{"compound": "W4CrSc", "space_group": "Cm, no. 8", "method": "r2SCAN+rVV10", "V/N [Å^3/atom]": 15.7}
{"compound": "CoGeF4", "space_group": "C2/c, no. 15", "system": "at 3 gigapascals", "method": "MACE-MPA-0 (machine-learned potential)", "V/N [Å^3/atom]": 13.3}
{"compound": "C6H3F5O3Se", "space_group": "P-1, no. 2", "system": "at 1.5 gigapascals", "method": "rVV10", "V/N [Å^3/atom]": 10.5}
{"compound": "SnSe2", "space_group": "Pbca", "experiment": "SnSe2 (P-3m1): volume = 25.64 Å³/atom (diffraction)", "method": "BEEF-vdW", "remark": "doubtful", "V/N [Å^3/atom]": 31.3}
{"compound": "ordered Sc4.5Al1.5N", "space_group": "P-3m1, no. 164", "method": "TM", "V/N [Å^3/atom]": 18.4}
{"compound": "NiRu4", "space_group": "I4/mmm", "method": "PET-OMat-S (machine-learned potential)", "V/N [Å^3/atom]": 13.3}
{"compound": "ordered Si1.5Sn0.5C", "space_group": "P3m1, no. 156", "method": "DFT (r2SCAN)", "V/N [Å^3/atom]": 15.3}
{"compound": "L12 Co3Ti", "space_group": "Pm-3m, no. 221", "experiment": "volume = 11.80 Å³/atom (diffraction)", "method": "EAM (force field)", "V/N [Å^3/atom]": 12.6}
{"compound": "Fe3SnGe", "space_group": "R-3m", "system": "spins parallel", "method": "DFT (r2SCAN)", "remark": "doubtful", "V/N [Å^3/atom]": 15.3}
{"compound": "C6H6In2Cl2Se4", "space_group": "P-1, no. 2", "system": "at 1 gigapascals", "method": "HSE06+D3", "V/N [Å^3/atom]": 17.1}
{"compound": "AgLi2AsI6", "space_group": "R-3, no. 148", "system": "at 4 gigapascals", "method": "SevenNet-l3i5 (machine-learned potential)", "V/N [Å^3/atom]": 28.3}
{"compound": "Ag7Cu", "space_group": "R-3m", "method": "PET-OMat-S (machine-learned potential)", "V/N [Å^3/atom]": 17.1}
{"compound": "ThBi", "space_group": "R-3m", "system": "-2% uniaxial strain along [0001]", "method": "DFT (PBEsol)", "V/N [Å^3/atom]": 29.9}
{"compound": "GaAlAs2", "space_group": "Pmc21", "method": "vdW-DF3-opt2", "V/N [Å^3/atom]": 23.2}
{"compound": "Pt2Co3Fe3", "space_group": "Pmm2, no. 25", "method": "DFT (PBEsol)", "V/N [Å^3/atom]": 12.3}
{"compound": "C5H11NO2", "space_group": "P21/c", "experiment": "volume = 8.79 Å³/atom (100 K, diffraction)", "method": "rVV10", "V/N [Å^3/atom]": 8.2}
{"compound": "ordered Si2.5Ge1.5C", "space_group": "Cm, no. 8", "method": "GFN1-xTB (tight binding)", "V/N [Å^3/atom]": 17.8}
{"compound": "AlIn3As2Sb2", "space_group": "P-4m2, no. 115", "system": "uniaxial strain ε = +3.6% along [100]", "method": "BEEF-vdW", "V/N [Å^3/atom]": 32.2}
{"compound": "3R-WS2", "space_group": "R3m", "experiment": "volume = 17.74 Å³/atom (diffraction)", "method": "GFN1-xTB (tight binding)", "remark": "doubtful: it relaxed to a cell whose proportions differ from the given one's by over 8%", "V/N [Å^3/atom]": 16.9}
{"compound": "UV2", "space_group": "Fd-3m", "method": "DFT (r2SCAN)", "V/N [Å^3/atom]": 16.0}
{"compound": "Cd3Au2Sc2", "space_group": "R-3m, no. 166", "system": "biaxially strained by -2.4% in the (0001) plane", "method": "DFT (r2SCAN)", "V/N [Å^3/atom]": 20.0}
{"compound": "B2AsBi", "space_group": "R3m, no. 160", "system": "uniaxial strain ε = +2% along [11-20]", "method": "r2SCAN+SOC", "V/N [Å^3/atom]": 17.3}
{"compound": "InGa2B3N6", "space_group": "P-62m, no. 189", "method": "PET-OMat-S+D3(BJ) (machine-learned potential)", "V/N [Å^3/atom]": 13.7}
{"compound": "LiAg9", "space_group": "Pmmm, no. 47", "method": "DFT (PBEsol)", "V/N [Å^3/atom]": 16.5}
{"compound": "Al7N5P2", "space_group": "I-4m2, no. 119", "method": "DFT (r2SCAN)", "V/N [Å^3/atom]": 12.7}
{"compound": "Cu3Sn", "space_group": "P63/mmc", "system": "+2.4% biaxial strain in the (11-20) plane", "experiment": "unstrained Cu3Sn (Cmcm): volume = 14.29 Å³/atom (293 K, diffraction)", "method": "DFT (PBEsol)", "V/N [Å^3/atom]": 14.2}
{"compound": "RuTlNaF6", "space_group": "F-43m, no. 216", "method": "DFT (PBEsol)", "V/N [Å^3/atom]": 15.6}
{"compound": "RuOCl2", "space_group": "Immm", "method": "optB88-vdW", "V/N [Å^3/atom]": 18.5}
{"compound": "PuGa3", "space_group": "Pm-3m", "method": "DFT (r2SCAN)", "V/N [Å^3/atom]": 19.0}
{"compound": "Ni5Fe4", "space_group": "I4/m, no. 87", "system": "at 5 gigapascals", "method": "DFT (r2SCAN)", "V/N [Å^3/atom]": 10.9}
{"compound": "Sn2Ge2Si3", "space_group": "R3m", "system": "+1.6% biaxial strain in the (0001) plane", "method": "DFT (r2SCAN)", "V/N [Å^3/atom]": 25.5}
{"compound": "Ca3SbBrCl2", "space_group": "P4/mmm, no. 123", "method": "DFT (PBEsol)", "V/N [Å^3/atom]": 29.9}